Calculated properties

r²SCAN gives a (100)-oriented film of Ag3Pd (thickness ≈ 10 Å, Cd substituted for the outermost Pd) a theoretical band gap of 0.00 eV. GGA-PBEsol predicts that a (001)-oriented surface of Cu5Mn [P2/m] (6.3 Å thick) has a theoretical band gap of 0.00 eV. PBE0@PBE predicts that a (11-20)-oriented surface of AlGaSb2 [P3m1] (4.4 Å thick) has a theoretical band gap of 2.69 eV. HSE06@PBE gives the (100) surface of HfO2 [P42/nmc] (5.3 Å film) a theoretical band gap of 4.20 eV. When bulk HfO2 (phase not stated) is measured, the band gap is 5.78 eV. HSE06@PBE gives Mg5ZnAl4N8 [P1] a theoretical band gap of 3.72 eV. rSCAN gives Ag6InSn [P4/mmm] a theoretical band gap of 0.00 eV. r²SCAN gives bronze-phase TiO2 a theoretical band gap of 3.19 eV. In experiments on TiO2 (C2/m), the band gap is 3.0 eV (TiO2 (B), n-type). GGA-PBE predicts that a (11-20)-oriented surface of GeSi2C2Sn [P3m1] (7.0 Å thick) has a theoretical band gap of 0.00 eV. AM05 gives the (100) surface of MoSi2-type Ti2Pd [I4/mmm] (6.2 Å film) a theoretical band gap of 0.00 eV. HSE06@PBE gives a 2D sheet of PbBr2 [Cmce] (2-layer stack) a theoretical band gap of 3.45 eV. In experiments on bulk PbBr2 (Pnma), the optical gap is 3.97 eV (8 K, polarized reflectance). HSE06@PBE gives a (10-10)-oriented surface of wurtzite MgTe (8.0 Å thick) a theoretical band gap of 3.24 eV. In experiments on bulk MgTe (β, wurtzite, P63mc), the band gap is 3.49 eV (direct). LDA gives 1T-TiSSe a theoretical band gap of 0.00 eV. GGA-PBE predicts that ScAlN2 [Pmmn] has a theoretical band gap of 0.88 eV. revPBE predicts that the (010) surface of Sn3GeSi2 [Imm2] (8.6 Å film, hydrogen-capped) has a theoretical band gap of 0.29 eV. HSE06@PBE predicts that GaBP2 [P3m1] has a theoretical band gap of 1.02 eV. HSE predicts that Ti3Ca2O8 [C2/m] has a theoretical band gap of 4.43 eV. revTPSS gives the (110) surface of MgSnP2 [I-42d] (8.4 Å film) a theoretical band gap of 1.19 eV. GGA-PBE predicts that Ir2GeSi [P21] has a theoretical band gap of 0.00 eV. PBE0@PBE predicts that Ba4HF3Cl4 [I-42m] has a theoretical band gap of 6.22 eV. HSE06@PBE predicts that PbSrO3 [Imma] has a theoretical band gap of 1.01 eV. In the lab, PbSrO3 (Pnma) shows a band gap of 1.76 eV (optical). rev-vdW-DF2 predicts that WTe2 [Pmn21] has a theoretical band gap of 0.00 eV. When WTe2 (1T' monolayer, Pmn21) is measured, the band gap is 0.06 eV (monolayer, film, doped, ARPES). GGA-PBEsol gives a (110)-oriented surface of NaCl-type RbH (10.5 Å thick) a theoretical band gap of 2.12 eV. Measurements on bulk RbH (Fm-3m) find a band gap of 4.91 eV (powder, optical transmission). HSEsol gives a (010)-oriented surface of AlScInYN4 [Cm] (8.8 Å thick) a theoretical band gap of 2.24 eV. LDA predicts that the (110) surface of NaAlAsI [Fmmm] (5.9 Å film) has a theoretical band gap of 0.65 eV. SCAN predicts that InGaSe2 [R3m] has a theoretical band gap of 0.62 eV. GGA-PBE gives the (11-20) surface of TaMoCN [P-6m2] (9.0 Å film) a theoretical band gap of 0.00 eV. r²SCAN predicts that a (100)-oriented surface of tetragonal Fe2As (5.5 Å thick) has a theoretical band gap of 0.00 eV. Experiment gives bulk Fe2As (P4/nmm) a band gap of 0 eV (metallic, no gap). r²SCAN predicts that vacancy-ordered double perovskite SnCs2Cl6 [Fm-3m] has a theoretical band gap of 3.19 eV. Measurements on it find a band gap of 3.9 eV (vacancy-ordered double perovskite). GGA-PBEsol gives the (001) surface of γ-SnF2 [P41212] (12.4 Å film) a theoretical band gap of 3.43 eV. GGA-PBE predicts that the (10-10) surface of Al2NP [R-3m] (4.6 Å film) has a theoretical band gap of 0.00 eV. B3LYP gives Al2PAs [Pmc21] a theoretical band gap of 2.99 eV. rev-vdW-DF2 predicts that CSi2 [P-3m1] has a theoretical band gap of 0.00 eV.